Simulation summary

At the hybrid DFT (HSE06) level, NbSTe (Cm) (at 6 GPa) (remark: doubtful: the average over energy may be far from the value at the Fermi level itself, and can even change the other way) shows a near-Fermi-level density of states (DOS, window half-width ≈ 0.4 eV) of 0.450 states/eV per atom.
According to PET-MAD-S 1.6 (machine-learned potential), InBi4Se7 (P-3m1, trigonal) (remark: doubtful: it includes the strain energy of another functional's geometry) has a formation energy per atom of -0.45 eV atom⁻¹.
At the DFT (r2SCAN) level, Pt3Ag2Cu2 (C2/m) shows a lowest ω_opt(Γ) (< 0 if imaginary) of 76.08 cm-1.
At the rVV10 level, SnNbPt2Se8 (P2/m, monoclinic) shows a bulk elastic modulus of 40 GPa.
According to r²SCAN+rVV10, C2H2N2O (Pnma) has a hole eff. mass (directional harmonic avg.) of 3.549 mₑ.
According to MACE-MPA-0 (machine-learned potential), hexagonal close-packed Al has a V/N of 16.5 Å³/atom. In experiments on Al (Fm-3m), the volume is 16.60 Å³/atom (diffraction).
At the MVS level, Cs5AuO2Te (P4/mmm, tetragonal) shows a reflectivity R(λ = 589 nm) of 11.09 %, an index of refraction at 589 nm of 1.997, an optical extinction coefficient at a wavelength of 589 nm of 0.051, an index of refraction at 193 nm of 1.502 and an optical extinction coefficient at a wavelength of 193 nm of 0.836.
At the hybrid DFT (HSE06) level, V4RhPt (F-43m) shows a near-Fermi-level density of states (DOS, window half-width ≈ 0.2 eV) of 0.453 states/eV per atom.
According to hybrid DFT (HSE06), Lu2Pt5Si2 (P4/mmm, tetragonal) has a bulk elastic modulus of 176 GPa.
At the rMS-RPBEl level, MoAu8 (I4/mmm) (remark: doubtful: it includes the strain energy of another functional's geometry) shows a formation energy per atom of 0.17 eV atom⁻¹.
At the r²SCAN-L level, Ti5WCo4 (P4/mmm, tetragonal) (at 5 GPa) shows a near-Fermi-level density of states (DOS, window half-width ≈ 0.2 eV) of 1.018 states/eV per atom.
At the N12 level, MnNi2 (C2/m) (+1.5% uniaxial strain along [010]) shows a theoretical band gap of 0.00 eV.
At the MGGAC level, Ca2CdSn (Fm-3m, cubic) shows a theoretical band gap of 0.00 eV.
At the DFT (r2SCAN) level, LiGeBiSe3 (Pm) shows a theoretical band gap of 0.38 eV.
According to PBEsol+D3, HgGa4As4S (R3m, rhombohedral) has a theoretical band gap of 0.28 eV.
At the DFT (r2SCAN) level, TaFeAgO6 (P312, trigonal) shows a density of 7.100 g/cm^3, a mean nearest-neighbour distance of 1.919 Å, a unit cell dimension a of 5.062 Å, a length of lattice vector c of 4.644 Å and an avg. NN distance at the Fe site (6 neighbors) of 1.863 Å.
According to hybrid DFT (HSE06), wolframite NiWO4 has a highest spin magnetic moment among all atomic sites of 1.741 μ_B. When it is measured, the ordered moment is 2.25 μB (for Ni, by neutron diffraction, on a single crystal).
According to PET-MAD-S 1.6 (machine-learned potential), Ir7In (Fm-3m) has a V/N of 14.7 Å³/atom.
According to DFT (r2SCAN), V2CrCu (P4/mmm, tetragonal) has a density of 7.326 g/cm^3, a mean nearest-neighbour distance of 2.521 Å, a unit cell dimension a of 4.054 Å, a length of lattice vector c of 2.999 Å and an avg. NN distance at the Cu site (8 neighbors) of 2.521 Å.
At the hybrid DFT (HSE06) level, Zn2SbTi3O8 (R-3m, rhombohedral) (-1% biaxial strain in the (10-10) plane) shows a V/N of 11.4 Å³/atom.
According to DFT (r2SCAN), Pt3Ni5 (I-4m2, tetragonal) (on the lattice of Pt3Pd5) has a total magnetic moment per atom of 0.69 μ_B/atom.
At the DFT (LDA) level, Ce2CuO4 (I4/mmm, tetragonal) shows a total magnetic moment per atom of 0.18 μ_B/atom.
At the DFT (r2SCAN) level, Pd8InSn2 (C2/m, monoclinic) (remark: without LO-TO splitting) shows a highest Γ-point phonon frequency of 207 cm-1.
According to OFR2, NbC (P-6m2, hexagonal) has a V/N of 11.5 Å³/atom. When NbC (Fm-3m) is measured, the volume is 11.16 Å³/atom (diffraction).
According to DD-r²SCANH, CsK2Au3C6 (C2/m, monoclinic) has a theoretical lowest direct bandgap of 4.028 eV.
At the DFT (r2SCAN) level, CrHfF6 (I4/mmm, tetragonal) (spins ferromagnetic) shows a V/N of 17.1 Å³/atom.
At the hybrid DFT (HSE06) level, ordered Ti5Ta0.5Nb0.5 (C2/m, monoclinic) shows a near-Fermi-level density of states (DOS, window half-width ≈ 0.4 eV) of 1.043 states/eV per atom.
At the PBEsol+DMFT level, FeZn2InN (P4/mmm, tetragonal) (remark: not the ground state) shows a theoretical band gap of 0.00 eV.
At the rVV10 level, C2H12N12O4 (C2/c) (at 1 GPa) shows a V/N of 8.8 Å³/atom. In the lab, C2H12N12O4 (C2/c) at ambient pressure shows a volume of 9.21 Å³/atom (173 K, diffraction).
At the hybrid DFT (HSE06) level, Cd3HgS3Se (Amm2, orthorhombic) shows a theoretical band gap of 1.36 eV.
According to rVV10, In4PbGe3Te4 (Pm, monoclinic) has a formation energy per atom of -0.13 eV atom⁻¹.
According to rVV10, Sn2CdS3 (I4/mmm) (I4/mmm order) has a near-Fermi-level density of states (DOS, window half-width ≈ 0.4 eV) of 0.082 states/eV per atom.